Simulation summary

crystal; symmetry; case; functional; remark; result; experiment
Ag1 Al2 Cu1 S3 Te1; Cm, #8; -; r2SCAN; -; V/N 21.6 Å^3/atom; -
S1 Sb1 Sc1; P4/nmm, #129; +4.5% strain applied along the [001] axis; HSE06; -; theoretical band-gap energy 0.00 eV; -
Ag1 As1 Li2 S3 Se1; Cm, #8; (100)-plane biaxial strain: +1.2%; TASK; -; theoretical band-gap energy 2.03 eV; -
Co-W-Al compound Co2WAl3; P-4m2, #115; -; PBEsol; -; bulk modulus B 154 GPa; -
C16H6S6; C2/c; at 0.5 GPa; rev-vdW-DF2; -; theoretical band-gap energy 1.44 eV; -
VAu2; Cmcm; +2.4% biaxial strain in the (010) plane; r2SCAN; doubtful: the result may have an error that comes from the set-up or the analysis; largest local spin magnetic moment μ_spin 2.339 μ_B; -
Sc2CoRh3Sn2; Fmmm; +3% uniaxial strain along [100]; HSE12s; -; DOS within ~0.2 eV of E_F 0.373 states/eV per atom; -
As8 Ge1 Mg4 Sn3; P1, #1; +2% strain applied along the [001] axis; LC-ωPBE; -; theoretical E_g^dir 5.758 eV; -
Sc-Rh-Cu compound Sc2RhCu; Fm-3m, #225; -; r²SCAN+SOC; -; "DOS within ~0.2 eV of E_F 0.617 states/eV per atom; average Fermi velocity 5.563 10⁵ m/s"; -
Zr6GaP2; P-62m; +1.5% biaxial strain in the (0001) plane; r²SCAN+D3(BJ)-ATM+SOC; -; V/N 19.5 Å^3/atom; -
Sc-Al compound ScAl2; P6/mmm, #191; -; r2SCAN; -; "crystallographic density D_x 2.999 g cm⁻³; avg. NN distance r_NN 2.722 Å; length of lattice vector a 4.452 Å; lattice parameter c 3.191 Å; average distance from the Al site to its 3 nearest neighbors 2.570 Å"; ScAl2 (Fd-3m): density 3.017 g/cm³ (X-ray density)
alpha-GeS; -; -; r2SCAN; -; theoretical E_g^dir 1.281 eV; smallest direct gap 1.6 eV (single crystal, room-temperature absorption)
NbNiSi; Pnma; -; BEEF-vdW; -; DOS within ~0.4 eV of E_F 0.635 states/eV per atom; -
InAl2P3; C2/m; at 0.5 GPa; r2SCAN; -; "longest In–X distance (X = first-shell neighbor) 2.664 Å; ΔV/V_0 -0.659 %"; -
strontium lanthanum fluoride SrLaF5; P4/mmm, #123; -; GW (G0W0 from PBEsol); -; theoretical band-gap energy 8.55 eV; -
Ca5PdAu4; P4/mmm; -; OFR2; doubtful: it includes the strain energy of another functional's geometry; E_form -0.72 eV per atom; -
Nb2 Pb4 Sb4 Ta1 V1; I4mm, #107; -; MGGAC; -; "DOS within ~0.4 eV of E_F 0.388 states/eV per atom; spin polarisation of the electronic states near the Fermi level -2.30 %; largest local spin magnetic moment μ_spin 2.222 μ_B"; -
Ni-Ag compound Ni4Ag3; I4/mmm, #139; -; PBEsol; -; "length of lattice vector a 2.696 Å; lattice parameter c 25.20 Å; crystallographic density D_x 10.12 g cm⁻³; avg. NN distance r_NN 2.509 Å"; -
ruthenium oxide RuO4; C2/c, #15; -; HSE06+D3; -; "shortest center-to-vertex distance in the O coordination polyhedron 1.670 Å; longest O–X distance (X = first-shell neighbor) 1.670 Å"; -
magnesium cobalt platinum boride MgCoPt2B; P4/mmm, #123; -; PBEsol; -; V/N 13.1 Å^3/atom; -
Ta4RuCo7; P2/m; -1.2% biaxial strain in the (001) plane; GAM; -; total magnetic moment per atom 0.58 μB per atom; -
S6 Se4 Sn3 V2; P3m1, #156; +2% strain applied along the [11-20] axis; r²SCAN+D3(BJ); -; total magnetic moment per atom 0.14 μB per atom; -
Ba1 Cd1 F1 P1; P4/nmm, #129; -; PBEsol; -; theoretical E_g^dir 1.046 eV; -
hexagonal Pd2Ge; P-62m; -; r2SCAN; -; DOS within ~0.2 eV of E_F 0.239 states/eV per atom; -